With DFT (r2SCAN), we obtain for cubic SrSnO3 (Pm-3m) (-1.5% biaxial strain in the (111) plane) an average electron effective mass of 0.24 m0.

With MS2, we obtain for Ba₂CuGe₃Pt₄ (No. 115) a calculated band gap Eg of 0.00 eV.

With DFT (r2SCAN), we obtain for PbPt₁₀Si (No. 47) a mean atomic volume of 15.7 Å3/atom.

Calculations on copper antimony disulfide (No. 62) (under 3 GPa pressure) with DFT (r2SCAN) yield a calculated minimum direct energy gap of 1.187 eV. When CuSbS2 (Pnma) at ambient pressure is measured, the smallest direct gap is 1.45 eV (powder, diffuse reflectance).

Calculations on FeIn₅Y (No. 123) with hybrid DFT (HSE06) yield a calculated band gap Eg of 0.00 eV.

Calculations on Hg₄SSe₃ (No. 2) with rev-vdW-DF2 yield a formation energy from the elements of -0.12 eV/atom.

Calculations on Au₅Zn (No. 189) with AM05 yield a lowest Γ-point phonon frequency excluding acoustic modes (imaginary reported as negative) of 55.29 cm-1.

Calculations on BaAgZn2 (R-3m) with LDA+SOC yield a D(E) averaged from about 0.2 eV below to about 0.2 eV above EF of 0.658 states/eV per atom and an avg. Fermi velocity vF of 5.205 10⁵ m/s.